Simulation summary

At the optB88-vdW level, the (10-10) facet of wurtzite zinc(II) oxide (5.7 Å slab) shows an electron affinity χ of 4.38 eV. In experiments on it, the electron affinity is 4.6 eV ((10-10) face).
At the GGA-PBEsol level, Br1 Cl5 Cs2 Te1 in I4mm shows a heat of formation of -1.36 eV per atom.